1. orthorhombic GeSe, isolated sheet, 2L: HSE06@PBE theoretical E_g (direct) 1.430 eV [observed: GeSe (Pnma): smallest direct gap 1.52 eV (nanostructure, 4 layers, diffuse reflectance)]
2. MoSeTe (R3m, #160), isolated sheet, number of layers: 1: PBE+D3(BJ) (remark: doubtful) electron affinity χ 4.10 eV